First-principles data

compound & space group & system & measured & theory & remark & result \\
\hline
holmium pentaphosphide & #11 & - & - & r²SCAN & 4f moments left out & net magnetic moment μ 0.0 μB/atom \\
rubidium aluminate & #227 & - & - & HSE & - & calculated energy gap 5.1 eV \\
Na$_{4}$ThMo$_{4}$O$_{16}$ & #88 & - & - & r²SCAN & - & modulus of rigidity 20 GPa; Young's modulus (Y) 52 GPa \\
K3PS4 & Pnma & - & - & r²SCAN & - & density 2.11 g/cm³; E$_{compound}$ − E$_{competing}$ phases -68 meV/atom; atomization energy per atom 3.41 eV per atom \\
La$_{6}$Pd$_{13}$Zn$_{4}$ & #229 & - & - & r²SCAN & - & enthalpy of formation -0.8 eV per atom \\
Cu$_{2}$ZnSiTeSe$_{3}$ & #1 & - & - & HSE06+D3 & - & calculated energy gap 2.0 eV \\
La3Ni4Ga4 & I-43m & - & - & r²SCAN & - & mean atomic volume 19 Å^3/atom \\
LaCoN3 & C2/m & - & - & r²SCAN & - & crystal elongation from the Wulff construction 1.51; equilibrium crystal shape (ECS) flatness 1.06; Wulff area ratio A$_{hkl}$/A$_{total}$ for the dominant form 45 %; area-averaged γ of the equilibrium crystal shape (ECS) 0.59 J m⁻²; formation energy at a particle size of 5 nm -0.525 eV per atom; Wulff shape sphericity Ψ 0.85 \\
ScAl$_{2}$Ge & #139 & - & - & r2SCAN+rVV10 & - & modulus of rigidity 72 GPa; Young's modulus (Y) 173 GPa \\
guanajuatite (bismuth triselenide) & - & - & Bi2Se3 (R-3m): formation enthalpy -139.6 kJ/mol (powder, 298 K, EMF of concentration cells) & r2SCAN+D4 & - & enthalpy of formation -0.4 eV per atom \\
(001) LiNdGeO$_{4}$ surface & #60 & - & - & r²SCAN & - & γ$_{surf}$ 1.0 J m⁻² \\
Gd6WO12 & R-3 & ion: O, by: vacancy, directions: 3 & - & a learned potential (on structures that it relaxed and DFT didn't) & - & MLIP migration energy for three-dimensional vacancy-mediated O diffusion 0.98 eV \\
Fe$_{2}$NiB & #82 & - & - & r²SCAN & - & mean atomic volume 10 Å^3/atom \\
BaBi$_{3}$Fe$_{3}$TiO$_{12}$ & #1 & - & - & HSE & - & calculated energy gap 3.4 eV \\
TiVSiC & P-6m2 & - & - & r²SCAN & the magnetic order is undecided & net magnetic moment μ 0.0 μB/atom \\
MgCd$_{3}$Te$_{4}$ & #215 & lithium-for-magnesium substitution (Li$_{Mg}$) & - & r2SCAN+rVV10, against HSE06's band edges & - & acceptor level above the VBM 0.16 eV; energy separation between the deepest defect level and the nearest band edge 0.16 eV; defect emission peak energy 1.49 eV; classical capture barrier height in the configuration coordinate diagram 1.60 eV \\